When Mg2Zn3CdO6 in Cm is calculated with vdW-DF-cx, the computed smallest direct gap is 1.284 eV.

When YAlN2 in P3m1 is calculated with HSE06@PBE, the computed smallest direct gap is 3.296 eV.

We ran r2SCAN on BaCa2Ti3O9 in Cmmm (at 1.5 gigapascals) and found that its computed smallest direct gap is 2.513 eV.

When ScSb3Se2Te4 in R3m is calculated with LDA, the computed smallest direct gap is 0.245 eV.

When Sc2GaN3 in I4/mmm (uniaxially strained by -3.6% along [001], zero transverse strain) is calculated with PBEsol, the computed smallest direct gap is 0.303 eV.

When zinc-blende AlP in F-43m (-0.8% biaxial strain in the (110) plane) is calculated with GW (G₀W₀@LDA), the computed smallest direct gap is 3.857 eV. When unstrained AlP (zincblende, F-43m) is measured, the smallest direct gap is 3.62 eV (300 K, excitonic gap, photoluminescence).

We ran LDA on CsYCdSe3 in Cmcm (shear strain of +3.6% between the [010] and [001] directions) and found that its computed smallest direct gap is 2.119 eV. As measured, CsYCdSe3 (Cmcm) has an optical gap of 2.54 eV (for light along the 11.1 Å axis, at an unstated temperature, by optical absorption, on a single crystal).

We ran HSE06 on Al5GaP6 in P31m (biaxially strained by +1.6% in the (0001) plane, cell otherwise fixed) and found that its computed smallest direct gap is 2.705 eV.

We ran GW (G₀W₀@PBE) on CdHgZn2S4 in P3m1 and found that its computed smallest direct gap is 1.430 eV.

We ran HSE06 on Pb2ZrHfO6 in Cm and found that its computed smallest direct gap is 4.131 eV.

We ran HSE06@PBE on tetragonal zirconium oxide (biaxial ε∥ = -0.5%, (001) plane) and found that its computed smallest direct gap is 6.229 eV. Experiment gives ZrO2 (tetragonal, P42/nmc) a smallest direct gap of 5.87 eV (film, nanostructure, 5 nm layers in Al2O3 nanolaminate, Al2O3 absorption subtracted, optical transmission and reflection).

When CaHCl (calcium hydride chloride) in P6_3/mmc is calculated with PBE0@PBE, the computed smallest direct gap is 5.810 eV.

We ran HSE06@PBE on a sheet of PdPtSe2S2 (uniaxial ε = +1.5% along the shortest lattice translation) and found that its computed smallest direct gap is 2.293 eV.

When HfSiO4 in Cmmm is calculated with HSE06@PBE, the computed smallest direct gap is 3.706 eV.

We ran HSE06@PBE on GeSi3 in Cmcm and found that its computed smallest direct gap is 1.122 eV.

When CdZnSSe in P3m1 (biaxial ε∥ = +2%, (0001) plane) is calculated with PBE, the computed smallest direct gap is 1.068 eV. When Cd0.5Zn0.5S0.5Se0.5 (wurtzite, P63mc) is measured, the band gap is 2.45 eV (film, 300 K, optical transmission).